TbYCuInC [Pmmm, No. 47], 1/1 superlattice / r²SCAN / average DOS within approximately ±0.4 eV of the Fermi level: 0.731 states/eV per atom / spin polarization around the Fermi energy: -14.38 % / maximum spin magnetic moment on a single atom: 5.931 μB
CrIr3 [Pm-3m] / PBEsol+DMFT / largest long-lived d-shell local moment in the paramagnetic state: 0.995 μB / largest instantaneous d-shell magnetic moment: 2.252 μB / mass enhancement m*/m: 1.690
YbPd2Pt [P4/mmm, No. 123] / rVV10+SOC / V/N: 17.7 Å³/atom
Ba2PtCuBiSb [P-6m2, No. 187], 1/1 superlattice / PET-MAD-S 1.6 (machine-learned potential) / ΔE_f: -0.91 eV atom⁻¹
beta-magnesium silicide / r²SCAN / G_H: 51.31 GPa / polycrystalline Young's modulus (Hill): 119.1 GPa / c11: 128.6 GPa / c12: 23.30 GPa / c44: 50.44 GPa / Hill-averaged Poisson ratio: 0.160 [lab value: shear modulus 47.6 GPa (single crystal, isotropic average of measured single-crystal elastic constants), Young's modulus 120 GPa (antifluorite), C11 121 GPa, C12 22 GPa (single crystal, 298 K, adiabatic), C44 46.4 GPa (sound velocities), Poisson's ratio 0.18]
YbPtSb [F-43m] / SevenNet-l3i5 (machine-learned potential) / ΔE_f: -0.97 eV atom⁻¹
InSb2 [P6/mmm, No. 191] / PET-MAD-S 1.6 (machine-learned potential) / ΔE_f: 0.16 eV atom⁻¹
ScNi4Zn [F-43m, No. 216] / GGA-PBEsol / average DOS within approximately ±0.4 eV of the Fermi level: 0.754 states/eV per atom
WCo4Pt [F-43m] / GGA-PBEsol / net spin moment: 0.43 μ_B/atom
ordered Hg0.5Cd0.5Se [I-42d, No. 122] / MGGAC / effective mass of electrons: 0.09 mₑ
silicon phosphide (SiP), two-dimensional structure, two monolayers stacked with a 180° twist, phosphorus above silicon / HSE06+D3 / ionization energy: 6.03 eV
Ag5Pd5Sn2 [Pmmm, No. 47], 1/1 superlattice / SevenNet-l3i5 (machine-learned potential) / bulk modulus: 114 GPa
ScNbO4 [P21212] / r²SCAN / m_h* (harmonic average over directions): 1.712 mₑ
Nb3Zn [Pm-3n, No. 223] / SevenNet-0 (machine-learned potential) / G_H: 27.91 GPa / polycrystalline Young's modulus (Hill): 78.94 GPa / c11: 183.3 GPa / c12: 138.6 GPa / c44: 32.39 GPa / max. Γ phonon freq. (computed cell): 183.1 cm-1
PdCu3 [I4/mmm, No. 139] / HSE / V/N: 12.8 Å³/atom [lab value: PdCu3 (P4/mmm): volume 12.50 Å³/atom (diffraction)]
L12 NbCo3 [Pm-3m] / LDA / calculated band gap E_g: 0.00 eV
Zr4CoRh [P4/mmm, No. 123], 1/1 superlattice / PBEsol+SOC / net spin moment: 0.10 μ_B/atom
LaRuGe [P4/nmm, No. 129] / r2SCAN+rVV10 / ΔE_f: -0.74 eV atom⁻¹
Ni2Pd3Au [Cmmm] / PET-OMat-S (machine-learned potential) / ΔE_f: 0.02 eV atom⁻¹
ordered SrYO2I0.5Br0.5 [P4mm, No. 99], 1/1 superlattice / r²SCAN / ΔE_f: -3.14 eV atom⁻¹
Cu4SnGeS2Te4 [Pmm2], 1 + 1 superlattice / GGA-PBEsol / ΔE_f: -0.15 eV atom⁻¹
ordered KZn0.5Cd0.5F3 [P4/mmm, No. 123], 1/1 superlattice / GGA-PBEsol / ΔE_f: -2.47 eV atom⁻¹
Hf2Zr2MnFe3 [P4mm, No. 99], 2/2 superlattice / HISS (remark: doubtful: the cell isn't fully relaxed) / V/N: 15.7 Å³/atom
SrH2S2, sheet, two layers, parallel, H over Sr / HSE06+D3 / ionization energy: 5.97 eV